crystal & symmetry & system & theory & remark & atomic volume [A^3/atom] & observed \\
\hline
hexagonal Gd$_2$O$_3$ & P-3m1 & uniaxial [1-100] strain of -4.5% & rigid-ion Morse (force field) & - & 15.1 & unstrained Gd2O3 (Ia-3): volume = 15.70 Å³/atom (diffraction) \\
AlCo$_4$Ti$_3$ & Im-3m & - & MACE-MPA-0 (machine-learned potential) & - & 12.7 & - \\
N$_3$TaTiW & Pm & - & PBEsol & - & 10.0 & - \\
MoPt$_2$W & Pmm2 & - & r²SCAN & - & 15.2 & - \\
Bi$_2$Ge$_2$Te$_5$ & R3m & - & rev-vdW-DF2 & - & 31.8 & - \\
CdPbSn & Fmmm & - & LDA & - & 26.0 & - \\
TaTi & I4$_1$/amd & - & MACE-MPA-0 (machine-learned potential) & - & 17.4 & - \\
CGeSi$_2$ & P-4m2 & - & optB88-vdW & - & 15.5 & - \\
Ga7AlP2As6 & R3 & - & GFN1-xTB (tight binding) & - & 21.4 & - \\
D022 Al$_3$Ti & - & - & EAM (force field) & doubtful: it relaxed to a cell whose proportions differ from the given one's by over 8% & 17.1 & - \\
AlCSiTa & R3m & - & PET-OMAD-S (machine-learned potential) & - & 13.0 & - \\
PbSe & Cmcm & - & rev-vdW-DF2 & - & 28.7 & PbSe (Fm-3m): volume = 28.67 Å³/atom (298 K, diffraction) \\
zincblende SZn & F-43m & (111) plane strained biaxially by -0.5% & Stillinger-Weber (force field) & - & 19.7 & unstrained SZn (F-43m): volume = 20.51 Å³/atom (diffraction) \\
Al$_3$InO$_6$ & Cm & (001) plane strained biaxially by +1% & SevenNet-0 (machine-learned potential) & - & 11.0 & - \\
As$_2$Ga$_3$P & Cm & 44% unlike-species pairs, Cm ordering & PBEsol & - & 21.8 & - \\
AgCsO & Cmcm & - & PBE+D3 & - & 30.8 & AgCsO (I4/m): volume = 27.01 Å³/atom (diffraction) \\
AlFeNi$_6$ & P4/mmm & - & EAM (force field) & - & 11.5 & - \\
lautite (AsCuS) & - & - & MACE-MPA-0 (machine-learned potential) & - & 20.1 & volume = 19.35 Å³/atom (298 K, diffraction) \\
Ge3C & P3m1 & - & PBE & - & 19.4 & - \\
AlGa$_3$O$_6$ & Cm & - & GFN1-xTB (tight binding) & - & 11.1 & - \\
SnSiGe2 & P3m1 & +3% biaxial strain in the (0001) plane & GFN1-xTB (tight binding) & - & 26.7 & - \\
Pt$_2$SnTaTe$_8$ & P2/m & - & r2SCAN+D3(BJ) & - & 27.9 & - \\
SiTa & Cmmm & - & PBEsol & - & 15.4 & - \\
hexagonal FeTe & P63/mmc & +0.5% uniaxial strain along [0001] & MACE-MPA-0 (machine-learned potential) & - & 18.5 & unstrained FeTe (P63/mmc): volume = 17.67 Å³/atom (diffraction) \\
WVS2Te2 & P3m1 & - & PBE+D3(BJ) & - & 20.4 & - \\
Pb3ZrTi2O9 & Cmm2 & +2.4% uniaxial strain along [010] & PBE & - & 14.1 & - \\
Ge$_2$MoNbSi$_2$ & F222 & - & PBE & - & 15.2 & - \\
Na2CuBi & Fm-3m & at 8 GPa & PET-MAD-S 1.6 (machine-learned potential) & - & 19.2 & - \\
AuFeV$_2$ & P4/mmm & at p = 8 GPa & PET-OMat-S (machine-learned potential) & - & 13.4 & - \\
Li3TaNb2O9 & Cm & - & LDA & - & 12.0 & - \\
GeNi$_2$ZnZr$_2$ & Amm2 & - & PBE & - & 15.4 & - \\
AuIn5S8 & F-43m & - & PBE & - & 24.0 & - \\